Simulation summary

Formula	Symmetry	System	Theory	Remark	Result	observed
lanthanum iridium hydride LaIrH₆	No. 166	point defect Sc_La, 1 in every 4 substituted	PBEsol	-	cell length a 4.589 angstrom; length of lattice vector c 11.58 angstrom; avg. dopant–NN distance (12 neighbors) 2.441 angstrom; change in cell volume per atom -2.420 %	-
AlSiP₃(001) surface	No. 62	d_slab = 6.1 Å	PET-OMAD-S (machine-learned potential)	-	specific surface energy 0.49 J m⁻²	-
Al₃Ga₂PAs₄(100) surface	No. 44	d_slab = 8.0 Å	HSE06	-	specific surface energy 0.77 J m⁻²	-
LiNbO3-type magnesium titanium trioxide	-	point defect Ru_Ti, 1 in every 8 substituted	r2SCAN	doubtful: the run may have ended in a false, metastable or unconverged electronic or spin state	theoretical largest gap near E_F 0.898 eV; theoretical energy of the lowest unoccupied state relative to the highest occupied state 0.000 eV	undoped MgTiO3 (R-3): band gap = 3.7 eV (298 K)
MnSnSe4	P2/m	-	LDA	-	electronic density of states near the Fermi level (within about 0.2 eV) 0.342 states/eV per atom; spin polarization near the Fermi level -8.94 %; max. atomic spin moment m_s 2.862 μB	-
magnesium rhodium boride MgRh₃B	No. 5	point defect Zn_Mg, 1 in every 6 substituted	HSE06	-	substitutional energy 0.63 eV	-
Sr-Pt-Zn compound Sr₂PtZn₇	No. 115	-	TASK	-	electronic density of states near the Fermi level (within about 0.4 eV) 0.399 states/eV per atom	-
BiF3	Cmcm	-	PBEsol	-	mean atomic volume 13.5 Å3/atom	BiF3 (Fm-3m): volume = 12.10 Å³/atom (295 K, diffraction)
Y3InO	P63/mmc	S substituting for O, 1 in 6	PBEsol	-	substitutional energy 2.97 eV	-
ordered ZnS₀.₂₅Te₀.₇₅	No. 1	neutral point defect Vac_Te (site 2 of 3), 32-atom simulation cell	r2SCAN+D3(BJ)	-	theoretical largest gap near E_F 1.358 eV; theoretical energy of the lowest unoccupied state relative to the highest occupied state 1.358 eV	-
Mg-Y compound Mg₂Y	No. 141	-	SevenNet-0 (machine-learned potential)	-	min. optical phonon freq. at Γ (imag. as negative) 54.83 cm^-1	-
Ga6P5As	P31m	Sn substituting for P (site 2 of 2), 1 in 15	N12	-	substitutional energy 2.37 eV	-
calcium copper arsenide CaCu₂As₂	No. 164	point defect Ge_As, 1 in every 18 substituted	PET-MAD-S 1.6 (machine-learned potential)	-	substitutional energy 0.95 eV	-
zirconium copper germanide ZrCuGe	No. 62	point defect Hf_Zr, 1 in every 8 substituted	vdW-DF2	-	electronic density of states near the Fermi level (within about 0.4 eV) 0.442 states/eV per atom	-
Co-Pd-Ni compound Co₃PdNi₂	No. 156	(11-20) surface plane, d_slab = 5.1 Å	r2SCAN	-	net magnetic moment μ 1.31 μ_B/atom	-
Rh₂Ti₂AsP	No. 115	-	HSE06	-	theoretical band gap 1.69 eV	-
MgCd2SSe2	Immm	neutral Cd vacancy, 30-atom cell, from the pure elements	SevenNet-l3i5 (machine-learned potential)	-	energy of formation 1.90 eV	-
Ti-Ni-Al compound Ti₄NiAl₇	No. 71	-	PBEsol	-	bulk modulus B_0 123 GPa	-
CoAs₂O₆(11-20) surface	No. 162	d_slab = 7.2 Å	HSE06	not the ground state	net magnetic moment μ 0.33 μ_B/atom	-
magnesium copper oxide MgCu₂O₄	No. 74	neutral point defect Mg_Cu (6-fold site), 28-atom simulation cell	PBEsol+DMFT	-	max. long-lived d moment (PM state) 0.639 μB; largest unscreened (instantaneous) d-shell local moment 1.002 μB	-
ZrCs₂Cl₄Br₂(001) surface	No. 12	d_slab = 12.2 Å	MACE-MPA-0 (machine-learned potential)	-	specific surface energy 0.05 J m⁻²	-
ordered InP₀.₅As₀.₅(11-20) surface	No. 187	d_slab = 5.8 Å	r2SCAN	-	average nearest-neighbor distance ⟨d_NN⟩ 2.571 angstrom; film thickness (nucleus to nucleus) 4.619 angstrom; shortest interatomic distance 2.504 angstrom	-
Y2IrIn	P4/mmm	(110) surface, 12.1 Å film	optB88-vdW	doubtful: it includes the strain energy of another functional's geometry	specific surface energy 1.24 J m⁻²	-
strontium gallium oxide SrGa₄O₇	No. 31	neutral point defect Vac_O (site 4 of 4), 48-atom supercell, referenced to the pure elements	r2SCAN	-	energy of formation 4.59 eV	-